DFT results

Nb2W6Mo3(110) slab (C2/m, #12), thickness t = 13.2 Å
functional: r2SCAN
surface energy: 3.3 J/m²

15R-SiC (R3m), Bi substituting for Si (site 3 of 5), 1 in 20
functional: r2SCAN+SOC
substitution energy: 7.1 eV

cubic perovskite barium metastannate, magnesium dopant on a tin site (Mg_Sn), 1 of 8 replaced
functional: PBEsol
remark: doubtful: the moment doesn't fit the electron count, so bands are partly filled on this k-mesh
net spin moment of the cell: 0.954 μB
largest spin moment on one atom: 0.083 μB

CaYAgIn (F-43m, #216), lead dopant on an indium site (Pb_In), 1 of 8 replaced
functional: r2SCAN
lattice constant a: 7.453 Å
mean distance from the doped site to its 8 nearest neighbours: 3.237 Å
change in volume per atom: 0.305 %

Ge5Te6(110) slab (C2/m, #12), thickness t = 5.8 Å
functional: r2SCAN
mean distance to the nearest neighbour: 2.725 Å
distance between the film's outermost nuclei: 4.847 Å
shortest distance between two atoms: 2.681 Å

SrCo2Ga2(100) slab (I4/mmm, #139), thickness t = 6.2 Å
functional: r2SCAN
mean distance to the nearest neighbour: 2.502 Å
distance between the film's outermost nuclei: 4.531 Å
shortest distance between two atoms: 2.268 Å

Ra2SrPo3(10-10) slab (P-3m1, #164), thickness t = 17.4 Å
functional: PBEsol
mean distance to the nearest neighbour: 3.436 Å
distance between the film's outermost nuclei: 16.89 Å
shortest distance between two atoms: 3.278 Å

Ba2RuFeO6 (Fm-3m, #225), fluorine dopant on an oxygen site (F_O), 1 of 24 replaced
functional: r2SCAN
remark: not the ground state; doubtful: the cells may be in different spin or electronic states, so their differences needn't come from the stated change
net spin moment of the cell: 25 μB

Ca6ZnAl (I4/mmm), (100) surface, 5.3 Å film
functional: HSEsol
remark: doubtful
density of states within about 0.2 eV of the Fermi level: 0.699 states/eV per atom

CsCaMnCl6 (C2, #5), neutral cesium interstitial (Cs_i), 27-atom supercell
functional: AM05
computed widest gap near the Fermi level: 0.739 eV
computed gap between filled and empty levels: 0.019 eV

cubic boron monoarsenide, antimony dopant on a boron site (Sb_B), 1 of 27 replaced
functional: r2SCAN
lattice constant a: 4.838 Å
mean distance from the doped site to its 4 nearest neighbours: 2.498 Å
change in volume per atom: 3.456 %

Ti2TaZn(110) slab (P4/mmm, #123), thickness t = 6.8 Å
functional: r2SCAN
mean distance to the nearest neighbour: 2.723 Å
distance between the film's outermost nuclei: 4.480 Å
shortest distance between two atoms: 2.705 Å

LaCo2BP (I4mm), neutral P-on-B antisite, 25-atom cell
functional: PBEsol+DMFT
largest lasting moment of a d shell in the paramagnet: 0.153 μB
largest instantaneous moment of a d shell: 1.401 μB

Ca2MgO3(001) slab (Immm, #71), thickness t = 4.9 Å
functional: LDA
electron affinity: 2.0 eV

HfZr4N (P-1, #2)
functional: PBEsol
remark: doubtful: it relaxed to a cell whose proportions differ from the given one's by over 8%
formation energy: -0.7 eV per atom

diindium pentatelluride (Cmc2_1, #36)
functional: r2SCAN+D3(BJ)
volume: 35 Å³ per atom
experiment: In2Te5 (C2/c): volume = 35.19 Å³/atom (diffraction)

NaLiMnI3Br (P1, #1)
functional: PBEsol
remark: doubtful
mean electron effective mass: 7.20 electron masses

CoOsF6 (R-3), (11-20) surface, 5.2 Å film
functional: HSE06
largest spin moment on one atom: 2.613 μB

FeCo4, (0001) slab, film thickness ~8 Å, {111}-oriented with respect to the parent cubic axes, Pt in place of the outermost Co
functional: vdW-DF2
work function: 5.3 eV

La3Pt3Ni (Imm2, #44)
functional: PBEsol
computed band gap: 0.0 eV

Sr2NiO3Cl(100) slab (P4/nmm, #129), thickness t = 9.5 Å
functional: MACE-MPA-0 (machine-learned potential)
surface energy: 0.8 J/m²

L12 CoPt3, rhodium dopant on a cobalt site (Rh_Co), 1 of 8 replaced
functional: optB88-vdW
remark: doubtful: it includes the strain energy of another functional's geometry
substitution energy: 0.2 eV

ruthenium triiodide (P6_3/mcm, #193), neutral iodine interstitial (I_i), 24-atom supercell
functional: r2SCAN+rVV10
remark: doubtful: the cells may differ in a second way, such as a distortion that only some of them made, so their differences needn't come from the stated change
density of states within about 0.4 eV of the Fermi level: 0.452 states/eV per atom

V3Mo2Rh (P4/mmm), (110) surface, 4.3 Å film
functional: SG4
density of states within about 0.2 eV of the Fermi level: 1.388 states/eV per atom